{"formula": "wurtzite CdS", "sg": "P63mc", "xc": "rev-vdW-DF2", "bulk modulus [GPa]": 57, "lab value": "bulk modulus 59 GPa (hexagonal, polycrystal, 293 K)"}
{"formula": "MnP-type cobalt monophosphide", "xc": "vdW-DF2", "bulk modulus [GPa]": 130}
{"formula": "perovskite KMgF3", "sg": "Pm-3m", "xc": "r2SCAN+D4", "bulk modulus [GPa]": 79, "lab value": "bulk modulus 75.6 GPa (298 K, ultrasonic pulse superposition)"}
{"formula": "magnesium aluminium oxide spinel", "xc": "DFT (r2SCAN)", "bulk modulus [GPa]": 204, "lab value": "bulk modulus 203.1 GPa (spinel)"}